Simulation summary

With DFT-r2SCAN, we obtain for thallium(I) phosphate (Tl₃PO₄) in P6₃, no. 173 a cell volume per atom of 20.0 Å^3/atom.
Calculations on Hg₃Li₅ in P6₃/mcm, no. 193 with r²SCAN+rVV10 yield a cell volume per atom of 18.4 Å^3/atom.
Calculations on KW2O6 in Fd-3m with DFT-r2SCAN yield a cell volume per atom of 15.1 Å^3/atom.
With DFT-HSE06, we obtain for GaInLi₂O₄ in I-4, no. 82 a cell volume per atom of 11.8 Å^3/atom.
With DFT-PBEsol, we obtain for zinc cyanamide (ZnCN₂) in P4₂/mmc, no. 131 a cell volume per atom of 12.8 Å^3/atom. Experiment gives ZnCN2 (I-42d) a volume of 13.16 Å³/atom (293 K, diffraction).
Calculations on BiAl₃Zn₂Ba₄K in P-6m2, no. 187 with BEEF-vdW yield a cell volume per atom of 32.5 Å^3/atom.
Calculations on RbSb₂PO₁₂S₂ in P-1, no. 2 with DFT-r2SCAN yield a cell volume per atom of 14.7 Å^3/atom.
With r²SCAN+rVV10, we obtain for KMgI3 in P63/m a cell volume per atom of 38.3 Å^3/atom.
Calculations on iodine trichloride (ICl₃) in P-1, no. 2 with r²SCAN+D4 yield a cell volume per atom of 30.5 Å^3/atom. In the lab, it shows a volume of 30.47 Å³/atom (diffraction).
With DFT-r2SCAN, we obtain for BiAuO2 in P21/m a cell volume per atom of 17.5 Å^3/atom.
With r²SCAN+rVV10, we obtain for MgCs₂I₂Br₂ in I4/mmm, no. 139 a cell volume per atom of 39.2 Å^3/atom.
Calculations on HgI in R-3m with HSE06+D3 yield a cell volume per atom of 39.1 Å^3/atom. In experiments on HgI (I4/mmm), the volume is 35.39 Å³/atom (diffraction).
With DFT-r2SCAN, we obtain for Al₂IrMg in P4₂/mnm, no. 136 a cell volume per atom of 17.9 Å^3/atom.
Calculations on ThKP₃O₁₀ in P2₁2₁2₁, no. 19 with DFT-r2SCAN yield a cell volume per atom of 14.1 Å^3/atom.
Calculations on PbTl₂P₄O₁₂ in I-4, no. 82 with DFT-r2SCAN yield a cell volume per atom of 15.7 Å^3/atom.
Calculations on AlCsP₂O₇ in P2₁/c, no. 14 with r²SCAN+rVV10 yield a cell volume per atom of 13.2 Å^3/atom.
With r²SCAN+rVV10, we obtain for MoBi₂O₆ in Aea2, no. 41 a cell volume per atom of 13.7 Å^3/atom. As measured, MoBi2O6 (Pca21) has a volume of 13.62 Å³/atom (diffraction).
With DFT-r2SCAN, we obtain for MgGeO3 in Pmma a cell volume per atom of 11.4 Å^3/atom. As measured, MgGeO3 (C2/c) has a volume of 10.88 Å³/atom (293 K, diffraction).
Calculations on Bi₂PdCs₂ in Cmcm, no. 63 with r²SCAN+rVV10 yield a cell volume per atom of 39.9 Å^3/atom.
Calculations on Rb2GeAs2 in Ibam with r²SCAN+rVV10 yield a cell volume per atom of 32.9 Å^3/atom.
With DFT-HSE06, we obtain for AgLi₂P in F-43m, no. 216 a cell volume per atom of 14.3 Å^3/atom.
Calculations on Bi₃NaO₄Cl₂ in Amm2, no. 38 with r²SCAN+rVV10 yield a cell volume per atom of 18.1 Å^3/atom.
With DFT-PBEsol, we obtain for Y3Al in Pm-3m a cell volume per atom of 26.2 Å^3/atom.
Calculations on cesium lithium tungstate (CsLiWO₄) in P6₃, no. 173 (NM calculation) with DFT-r2SCAN yield a cell volume per atom of 19.5 Å^3/atom.
With vdW-DF3-opt2, we obtain for rhombohedral Sb2Te3 in R-3m a cell volume per atom of 32.5 Å^3/atom. Experiment gives it a volume of 31.24 Å³/atom (diffraction).
Calculations on RhSn3PO4 in R3 with r²SCAN+rVV10 yield a cell volume per atom of 15.1 Å^3/atom.
Calculations on NbNaN₂ in Fd-3m, no. 227 with r²SCAN+rVV10 yield a cell volume per atom of 11.4 Å^3/atom.
Calculations on PbSi2O5 in C2 with DFT-r2SCAN yield a cell volume per atom of 14.4 Å^3/atom.
Calculations on LiWO3 in R3c with DFT-PBEsol yield a cell volume per atom of 10.4 Å^3/atom.
With rev-vdW-DF2, we obtain for OsSr₂N₃ in Immm, no. 71 a cell volume per atom of 16.0 Å^3/atom.
With DFT-r2SCAN, we obtain for YbCs₂F₄ in I4/mmm, no. 139 a cell volume per atom of 22.3 Å^3/atom.
Calculations on AlCdBaH in P4/nmm, no. 129 with rev-vdW-DF2 yield a cell volume per atom of 23.5 Å^3/atom.